Compound; Symmetry; System; Method; Result; measured
Zn2P2S6; R-3; -; DFT-HSE06; computed minimum direct band gap 3.61 eV; -
cubic TaCeBa₂O₆; Fm3̄m; -; DFT-r2SCAN; "shear modulus of elasticity 59 GPa; Young's modulus E 155 GPa"; -
trigonal ordered Mg₀.₅Hg₀.₅Br; P3̄m1; -; DFT-HSE06; computed E_gap 2.74 eV; -
rhombohedral Ca₄OCl₆; R3m; -; DFT-PBE; cell volume per atom 26.4 Å³/atom; -
triclinic PdK₂ClF₃; P1; -; DFT-r2SCAN; net magnetization 0.00 μB per atom; -
hexagonal Co₃YB₂; P6/mmm; -; DFT-r2SCAN; "shear modulus of elasticity 140.2 GPa; Young's modulus E 344 GPa"; -
hexagonal V₃KTe₃; P6̄; -; DFT-PBEsol; cell volume per atom 24.9 Å³/atom; -
fergusonite lutetium orthoniobate; C2/c; -; HSE06 with spin-orbit coupling; computed E_gap 5.21 eV; -
ThIr2P2; P4/nmm; -; DFT-PBEsol; net magnetization 0.00 μB per atom; -
cubic LuCaCsF₆; F4̄3m; -; DFT-r2SCAN; cell volume per atom 19.1 Å³/atom; -
CoI2; I-42d; -; r²SCAN+U+rVV10; formation energy from the elements -0.27 eV per atom; CoI2 (P-3m1): formation enthalpy -0.306 eV/atom (298 K)
orthorhombic NiThP; Immm; -; DFT-r2SCAN; net magnetization 0.00 μB per atom; -
tetragonal chromous fluoride (CrF₂); I4/mcm; -; r²SCAN+U; "mass density 3.48 g/cm^3; ΔE vs. competing phases 105 meV per atom"; CrF2 (P21/c): density 3.79 g/cm³ (298 K)
rhombohedral RbZn₂BO₃Cl₂; R32; -; DFT-HSE06; computed E_gap 5.61 eV; optical gap 6.26 eV (UV absorption)
a-type potassium trifluorocuprate(II); I4/mcm; -; DFT-HSE06; "computed minimum direct band gap 4.60 eV; mass density 3.83 g/cm^3"; -
rhombohedral potassium hexafluoroplatinate(V) (KPtF₆); R3̄; -; DFT-r2SCAN; "max. atomic moment 0.38 Bohr magnetons; magnetization 0.10 T; absolute spin polarisation at the Fermi level 100 %; min(E_non-FM) − E_FM 4 meV per magnetic atom"; -
RbVCl3; P63/mmc; -; DFT-r2SCAN; formation energy from the elements -1.99 eV per atom; -
KNaS; P-43m; -; DFT-HSE06; computed minimum direct band gap 3.48 eV; -
cubic Ag₂MgLa; Fm3̄m; -; DFT-PBE; "mass density 6.55 g/cm^3; ΔE vs. competing phases 17 meV per atom; E_coh 2.98 eV per atom; total DOS at the Fermi energy 1.15 per eV per atom"; -
Zr2TiAg; P4/mmm; -; optB86b-vdW; net magnetization 0.00 μB per atom; -
rhombohedral RhLa₂I₂; R3̄m; -; r²SCAN+rVV10; "smallest principal value of the plasma frequency tensor 0.63 eV; intraband plasma frequency maximised over crystal directions 2.67 eV; rms Fermi velocity 3.26 10⁵ m/s; resistivity–MFP product 33.5 10⁻¹⁶ Ω m²; ρλ along the best axis 23.1 10⁻¹⁶ Ω m²; resistivity scaling figure of merit ρ_0 × λ (worst axis) 338.5 10⁻¹⁶ Ω m²"; -
monoclinic CuNdSe₂; P2₁/c; -; DFT-PBE; cell volume per atom 22.8 Å³/atom; volume 22.06 Å³/atom (diffraction)
K3AlNb2O8; P-3m1; -; DFT-r2SCAN; cell volume per atom 15.0 Å³/atom; -
cubic mercury chromite (HgCr₂O₄); Fd3̄m; transition: Curie; r²SCAN+rVV10 fit to orders; Curie–Weiss temperature Θ_CW from exchange parameters fitted to magnetic orderings 25 K; Curie-Weiss temperature -32 K (spinel)